Calculated properties

Compound; Space group; System; observed; Functional; Remark; Volume [Å³/atom]
SiCl₄; I-43m, no. 217; -; -; PBEsol+D3(BJ); -; 31.0
CaCuAsF; P4/nmm; -0.5% uniaxial strain along [100]; -; HSE06; -; 16.6
post-perovskite MgGeO₃; -; -1% biaxial strain parallel to (100); unstrained MgGeO3 (C2/c): volume 10.88 Å³/atom (293 K, diffraction); PBEsol; -; 9.0
TlOCl; Pmmn, no. 59; -; -; r²SCAN+D3(BJ); -; 21.0
beryllium copper gallium telluride BeCuGaTe₃; Cc, no. 9; -; -; MACE-MPA-0+D3(BJ) (machine-learned potential); -; 25.4
Ti-Ni-Zn-Al compound Ti₂Ni₄ZnAl; P-3m1, no. 164; -; -; HSE06; -; 13.0
C₄F₆; R-3m, no. 166; +3% biaxial strain parallel to (0001); -; r²SCAN+D3(BJ); doubtful: two programs disagree under rVV10; 14.5
lanthanum nickel germanide La₃Ni₂Ge₂; Immm, no. 71; -; -; PBEsol; -; 22.8
Ti-Au compound TiAu₂; P6/mmm, no. 191; -; TiAu2 (I4/mmm): volume 16.74 Å³/atom (diffraction); r2SCAN; -; 17.0
C₈H₆Cl₄; P-1, no. 2; -; -; r²SCAN+D3(BJ); -; 13.2
WTi2S6; P-6m2; -; -; r²SCAN+D3(BJ); -; 19.1
Nb-Fe-Al compound Nb₆FeAl₂; P-62m, no. 189; -; -; PBEsol; -; 16.5
1T-VSeS; P3m1, no. 156; -; -; SCAN+rVV10; -; 18.4
Ti-Ga compound TiGa₂; Cmmm, no. 65; -; -; SevenNet-0 (machine-learned potential); -; 15.9
Hf-Mo compound Hf₄Mo; R-3m, no. 166; -; -; PBEsol; -; 20.0
Ca-Au-Bi compound CaAuBi; P6₃/mmc, no. 194; at 4 gigapascals; CaAuBi (F-43m) at ambient pressure: volume 26.80 Å³/atom (diffraction); WC; -; 24.4